- rhombohedral Ga2Al2BP5 [No. 160], (10-10)-plane biaxial strain: +1.5%, cell clamped out of plane: HSEsol calculated Eg (direct) 1.508 eV
- tetragonal In4SbPBi2 [No. 82]: DFT-LDA shear modulus (VRH average) 21.42 GPa, isotropic Young's modulus in the Voigt–Reuss–Hill (VRH) scheme 55.86 GPa, highest Γ-point phonon frequency of the simulation cell 299.4 cm-1, E_mix (ref. In2SbBi and In2PBi, both I-42d) 6.877 meV atom⁻¹, Poisson's ratio from the Hill-averaged bulk and shear moduli 0.304, polycrystalline longitudinal elastic wave velocity vl 3.402 km/s
- tetragonal B2AsN [No. 115], at a pressure of 2 GPa: B3PW91 calculated Eg (direct) 1.217 eV
- hexagonal Ca2PdCuP2 [No. 187]: HSEsol+SOC average DOS within approximately ±0.2 eV of the Fermi level 0.166 states/eV per atom
- monoclinic Li3SbSe3S [No. 8]: rSCAN (remark: doubtful: it includes the strain energy of another functional's geometry) enthalpy of formation -0.92 eV per atom
- TlIn2H3F6 [C2/m]: GGA-PBEsol highest Γ-point phonon frequency of the simulation cell 1461 cm-1
- orthorhombic CaSn2Se3 [No. 71], +2.25% shear deformation between [001] and [010]: r²SCAN (remark: doubtful: the cell may not be fully relaxed; without LO-TO splitting) highest-frequency Γ mode without LO–TO splitting 186 cm-1
- rock-salt CaO [Fm-3m], -1.6% uniaxial strain along [110]: HSE calculated Eg (direct) 5.684 eV [measured: unstrained CaO (NaCl structure, Fm-3m): smallest direct gap 6.88 eV (2 K, at X)]
- cubic YScAl4 [No. 216]: r²SCAN intrinsic resistivity at 300 K 22.5 uOhm cm
- orthorhombic IrNiCu2Al4 [No. 47]: HSE (remark: doubtful: it includes the strain energy of another functional's geometry) enthalpy of formation -0.57 eV per atom
- tetragonal Sc2CrAuC [No. 123], at a pressure of 4 GPa: r2SCAN+rVV10 average DOS within approximately ±0.2 eV of the Fermi level 0.390 states/eV per atom, spin polarization near EF 28.36 %, highest spin moment of any atom 2.285 μ_B
- orthorhombic CaIr2B2 [No. 70], in the unit cell of SrIr2B2: HSE12s average DOS within approximately ±0.2 eV of the Fermi level 0.109 states/eV per atom
- orthorhombic GaO [No. 71]: r²SCAN calculated Eg (direct) 2.338 eV
- orthorhombic K2EuCdBiSb [No. 24]: HSE cell volume per atom 37.5 Å³ per atom
- orthorhombic AsPO4 [No. 63]: r2SCAN+D3(BJ) CBM effective mass 1.27 m₀
- CaCo2SiPb [I4mm]: HSE enthalpy of formation -0.04 eV per atom
- Sr3Ca3SnS8 [R-3m]: rev-vdW-DF2 enthalpy of formation -1.96 eV per atom
- Zn2Cd2SSe2Te [Amm2]: HSE calculated bandgap 1.33 eV
- orthorhombic GeO2 [No. 46], -2% [100] uniaxial strain: GGA-PBEsol E_strain 1.035 meV atom⁻¹, longitudinal stress in uniaxial tension (+) or compression (−) -0.798 GPa
- Pt2CuAl [P4/mmm]: GGA-PBEsol phonon resistivity ρph perpendicular to c at T = 300 K 12.48 uOhm cm, phonon-limited resistivity along the c axis at 300 K 9.829 uOhm cm, λ 0.162, mean free path of electrons at 300 K 19.54 nm
- rhombohedral KNbSe3 [No. 148]: GGA-PBEsol (remark: doubtful) CBM effective mass 1.30 m₀
- orthorhombic Co2C [No. 58], -2.4% [100] uniaxial strain: GGA-PBEsol cell volume per atom 8.7 Å³ per atom [measured: unstrained Co2C (Pnnm): volume 9.38 Å³/atom (diffraction)]
- rhombohedral CdS [No. 160]: GGA-PBEsol cell volume per atom 24.7 Å³ per atom [measured: CdS (F-43m): volume 24.81 Å³/atom (diffraction)]
- cubic BeZn3Te4 [No. 215], biaxially strained by -3% in the (001) plane: GGA-PBEsol E_strain 12.39 meV atom⁻¹, average in-plane stress (tensile positive) -2.494 GPa
- monoclinic Sr2LaTaO6 [No. 12], in the unit cell of Ba2LaTaO6: HSE calculated bandgap 5.05 eV
- FeSc3N [Pm-3m]: SCAN enthalpy of formation -0.82 eV per atom
- tetragonal NbRh3Al2 [No. 123], in the unit cell of NbRh3Ga2: r²SCAN lowest zone-centre optic mode frequency (negative when imaginary) 109.7 cm-1
- tetragonal Hf4RhAg [No. 123]: HSE calculated bandgap 0.00 eV
- tetragonal Y3TiRu4 [No. 123]: GGA-PBEsol shear modulus (VRH average) 53.77 GPa, isotropic Young's modulus in the Voigt–Reuss–Hill (VRH) scheme 143.4 GPa, C11 252.4 GPa, C12 88.70 GPa, C13 92.08 GPa, C33 240.3 GPa
- cubic YAgCuIn [No. 216], in the unit cell of ScAgCuIn: r²SCAN average DOS within approximately ±0.2 eV of the Fermi level 0.296 states/eV per atom, average band velocity magnitude at EF 7.658 10⁵ m/s, Drude ħω_p (rms average over x, y and z) 5.080 eV, (ρλ)_avg over directions 14.88 10⁻¹⁶ Ω m²
- tetragonal Ru3CdSiGe [No. 139], in the unit cell of Ru3ZnSiGe: PET-OMat-S (machine-learned potential) (remark: without LO-TO splitting) highest-frequency Γ mode without LO–TO splitting 350 cm-1
- Ta3Ni2 [I4/mmm]: optB86b-vdW cell volume per atom 15.1 Å³ per atom